At the r2SCAN level, HfTaNb2C4 in Cmmm shows a heat of formation of -0.85 eV/atom. According to PBEsol, B2 TiRu in Pm-3m (at 1.5 GPa) has a density of states within about 0.2 eV of the Fermi energy of 0.254 states/eV per atom, an avg. Fermi velocity vF of 7.413 10⁵ m/s and a m.p. of 2556 K. Measurements on TiRu (CsCl, Pm-3m) at ambient pressure find a melting point of 2130 °C (congruent). At the r2SCAN level, CdZnTe2 in P-4m2 shows a calculated E_gap of 1.34 eV. According to PBE, InAlAsSb in R3m (remark: doubtful) has a density of states within about 0.2 eV of the Fermi energy of 0.052 states/eV per atom. At the r2SCAN level, orthorhombic NiGe shows a volume of 13.3 Å3/atom. Experimentally, NiGe (Pnma) has a volume of 13.40 Å³/atom (diffraction). According to HSE06, InS in C2/m (+1% biaxial strain in the (010) plane) has a calculated minimum direct energy gap of 1.992 eV. In the lab, unstrained InS (Pnnm) shows a smallest direct gap of 2.45 eV (single crystal, 290 K, electroreflectance). According to PBEsol, rock-salt ErP (remark: not the ground state) has a crystal density of 7.690 g cm⁻³, an average nearest-neighbour interatomic distance of 2.776 Å, an a-axis lattice constant of 5.553 Å and a ⟨d⟩ from the P site to its 6 NNs of 2.776 Å. In experiments on it, the density is 7.472 g/cm³ (X-ray) and a = 5.595 Å. At the PBEsol level, MgReSbBi in I4/mmm (at 1 GPa) shows an a-axis lattice constant of 4.281 Å, a c lattice constant of 19.12 Å, a crystal density of 10.26 g cm⁻³, an average nearest-neighbour interatomic distance of 2.902 Å, a shortest center-to-vertex distance in the Re coordination polyhedron of 2.812 Å and a longest Re–neighbour distance in the first coordination sphere of 3.027 Å.